At the r²SCAN level, a (001) slab of La₃Zn₂ (I4/mmm, tetragonal) (t_film = 9.5 Å) shows a calculated E_gap of 0.00 eV.

At the GW (G0W0@r2SCAN) level, Mg₂MnI₃Br₃ (P1, triclinic) shows a calculated E_gap of 4.99 eV.

At the HSE06 level, the (100) surface of KNaCdSnS4 (I-4) (17.4 Å film) shows a calculated E_gap of 2.92 eV.

At the HSE06 level, a (110) slab of LaGa₄Al (Cmcm, orthorhombic) (t_film = 8.6 Å) shows a calculated E_gap of 0.00 eV.

According to LDA, TaSn₃S₂Se₆ (P2/m, monoclinic) has a calculated E_gap of 0.00 eV.

At the HSE06 level, a (100) slab of CaMgGa₂Al (I4̄m2, tetragonal) (t_film = 8.5 Å) shows a calculated E_gap of 0.00 eV.

According to GGA-PBEsol, the (001) surface of V3Cr2 (I4/mmm) (21.8 Å film) has a calculated E_gap of 0.00 eV.

At the HSE06 level, a (100) slab of TiRuSi (Pnma, orthorhombic) (t_film = 12.1 Å) shows a calculated E_gap of 0.00 eV.

At the GW (G0W0@HSE06) level, K₂HfHF₅ (Amm2, orthorhombic) shows a calculated E_gap of 8.87 eV.

At the GGA-PBEsol level, KInS (Cmcm) shows a calculated E_gap of 0.00 eV.

According to LDA, the (11-20) surface of B5PAs3Sb (R3m) (5.1 Å film) has a calculated E_gap of 0.00 eV.

At the HSE06 level, ScRu3Sn2 (P-3m1) shows a calculated E_gap of 0.00 eV.

At the HSEsol level, a (101̄0) slab of Y₆AlSb₂ (P6̄2m, hexagonal) (t_film = 21.2 Å) shows a calculated E_gap of 0.00 eV.

According to PBEsol+DMFT, a (010) slab of LaCrS₃ (Pnma, orthorhombic) (t_film = 3.8 Å) has a calculated E_gap of 0.00 eV.

According to HSE06, La₃PAs₂ (Immm, orthorhombic) (remark: doubtful: the gap is so narrow that the bands may be crossed or inverted) has a calculated E_gap of 0.06 eV.

At the HSE06 level, a (110) slab of PtZnIn (F4̄3m, cubic) (t_film = 10.9 Å) shows a calculated E_gap of 0.00 eV.

According to HSEsol, a (112̄0) slab of RbLiRuF₆ (P312, trigonal) (t_film = 10.6 Å) (remark: doubtful) has a calculated E_gap of 1.79 eV.

At the TM level, TaTiMoAl₈Ni (P3m1, trigonal) shows a calculated E_gap of 0.00 eV.

At the rVV10 level, a two-dimensional structure of KPb₂C₂O₆F (P6₃/mmc, hexagonal) (thickness of 2 layers) shows a calculated E_gap of 2.82 eV. In the lab, bulk KPb2C2O6F (P63/mmc) shows a band gap of 3.9 eV (UV-vis absorption edge).

According to HISS, Zr₂CoGe (P2₁/m, monoclinic) has a calculated E_gap of 0.00 eV.

According to HISS, a sheet of YZnPS (R-3m) (1 layer) has a calculated E_gap of 2.21 eV.

According to rVV10, Hf₂TeS₃ (P3̄m1, trigonal) (remark: doubtful: the gap is so narrow that the bands may be crossed or inverted) has a calculated E_gap of 0.10 eV.

According to HSEsol, a (112̄0) slab of Cd₄HgSe₅ (R3m, rhombohedral) (t_film = 8.6 Å) has a calculated E_gap of 1.91 eV.

At the HSE06 level, BaMgAg (Pnma, orthorhombic) shows a calculated E_gap of 0.00 eV.